DFT results

crystal & space group & functional & result & observed \\
\hline
trigonal Li$_{2}$La$_{8}$Si$_{6}$O$_{25}$ & #143 & HSE06 hybrid DFT & theoretical least direct gap 5.52 eV; theoretical band gap with spin-orbit coupling 5.45 eV & - \\
triclinic LaSc(BO$_{3}$)$_{2}$ & #2 & HSE06 hybrid DFT & theoretical least direct gap 6.74 eV & - \\
orthorhombic Sr$_{8}$Ti$_{7}$O$_{20}$(O$_{2}$)$_{2}$ & #64 & r2SCAN+U & theoretical least direct gap 2.33 eV & - \\
monoclinic La$_{3}$O$_{3}$(O$_{2}$)$_{2}$ & #12 & HSE06 hybrid DFT & theoretical least direct gap 2.11 eV & - \\
InAlSb2 & P-4m2 & r2SCANh & theoretical least direct gap 1.43 eV; density 5.02 g/cm³; energy above competing phases 9 meV/atom & - \\
tetragonal ZnSc(PO$_{4}$)(SO$_{4}$) & #119 & HSE06 hybrid DFT & theoretical least direct gap 6.44 eV & - \\
monoclinic Bi$_{3}$SbS$_{6}$ & #6 & HSE06 hybrid DFT & theoretical least direct gap 1.76 eV & - \\
tetragonal vanadyl phosphate & #85 & HSE06 hybrid DFT & theoretical least direct gap 3.72 eV & - \\
orthorhombic CdZnSeS & #33 & HSE06 hybrid DFT & theoretical least direct gap 2.34 eV; theoretical band gap with spin-orbit coupling 2.25 eV & Cd0.5Zn0.5S0.5Se0.5 (wurtzite, P63mc): band gap 2.43 eV (film, 300 K, optical transmission) \\
monoclinic K$_{2}$Ra$_{2}$BaO$_{4}$ & #8 & HSE06 hybrid DFT & theoretical least direct gap 2.15 eV; theoretical band gap with spin-orbit coupling 1.99 eV & - \\
monoclinic PbGa$_{3}$Te$_{4}$ & #12 & HSE06 hybrid DFT & theoretical least direct gap 0.99 eV & - \\
LiScTe2 & R-3m & r2SCAN meta-GGA & theoretical least direct gap 1.49 eV & - \\
rhombohedral BiSc$_{2}$SbO$_{6}$ & #146 & HSE06 hybrid DFT & theoretical least direct gap 4.40 eV & - \\
cubic Ta$_{3}$O$_{6}$N & #205 & HSE06 hybrid DFT & theoretical least direct gap 4.11 eV; theoretical band gap with spin-orbit coupling 3.99 eV; density 5.79 g/cm³; energy above competing phases 94 meV/atom & - \\
Al2(CN2)3 & R-3c & HSE06 hybrid DFT & theoretical least direct gap 4.25 eV; density 2.46 g/cm³; energy above competing phases 134 meV/atom & - \\
hexagonal ScGaO$_{3}$ & #185 & r2SCAN meta-GGA & theoretical least direct gap 4.00 eV & - \\
hexagonal HgGe$_{10}$ & #191 & r2SCAN+rVV10 & theoretical least direct gap 1.08 eV & - \\
orthorhombic In$_{2}$HfO$_{5}$ & #62 & HSE06 hybrid DFT & theoretical least direct gap 3.17 eV; theoretical band gap with spin-orbit coupling 3.12 eV & - \\
monoclinic CdPtO$_{2}$(OH)$_{2}$ & #14 & HSE06 hybrid DFT & theoretical least direct gap 2.78 eV & - \\
tetragonal Cd$_{3}$BeS$_{4}$ & #121 & HSE06 hybrid DFT & theoretical least direct gap 2.71 eV; theoretical band gap with spin-orbit coupling 2.68 eV & - \\
rhombohedral titanium(IV) carbonate & #148 & r2SCAN meta-GGA & theoretical least direct gap 2.81 eV & - \\
chalcopyrite InAlAs$_{2}$ & - & HSE06 hybrid DFT & theoretical least direct gap 1.64 eV; theoretical band gap with spin-orbit coupling 1.54 eV & - \\
Ag2In2Te3Se & C2 & HSE06 hybrid DFT & theoretical least direct gap 0.95 eV & - \\
KAlSb4 & Pnma & HSE06 hybrid DFT & theoretical least direct gap 0.76 eV; theoretical band gap with spin-orbit coupling 0.68 eV; density 4.56 g/cm³; energy above competing phases -29 meV/atom & - \\
cubic LuNiAs & #216 & HSE06 hybrid DFT & theoretical least direct gap 1.41 eV; theoretical band gap with spin-orbit coupling 0.67 eV & - \\
GaB26As27 & I-4m2 & HSE06 hybrid DFT & theoretical least direct gap 1.14 eV; theoretical band gap with spin-orbit coupling 1.10 eV & - \\
3R-copper aluminum oxide & - & r2SCAN+rVV10 & theoretical least direct gap 2.82 eV & - \\
rhombohedral Bi$_{6}$TeO$_{12}$ & #148 & HSE06 hybrid DFT & theoretical least direct gap 3.74 eV & - \\
tetragonal aluminum arsenide & #136 & HSE06 hybrid DFT & theoretical least direct gap 2.26 eV; theoretical band gap with spin-orbit coupling 1.99 eV & AlAs (F-43m): smallest direct gap 3.13 eV (Γ point); AlAs (zincblende, F-43m): band gap 2.15 eV (300 K, indirect, excitonic gap, photoluminescence) \\
BeMoO4 & I-4 & HSE06 hybrid DFT & theoretical least direct gap 5.62 eV & - \\
monoclinic ZrSn$_{2}$O$_{4}$ & #14 & HSE06 hybrid DFT & theoretical least direct gap 2.99 eV; theoretical band gap with spin-orbit coupling 2.76 eV; density 5.35 g/cm³; energy above competing phases 55 meV/atom & - \\
Li3NbO4 & I-42m & HSE06 hybrid DFT & theoretical least direct gap 7.10 eV; density 3.25 g/cm³; energy above competing phases 29 meV/atom & - \\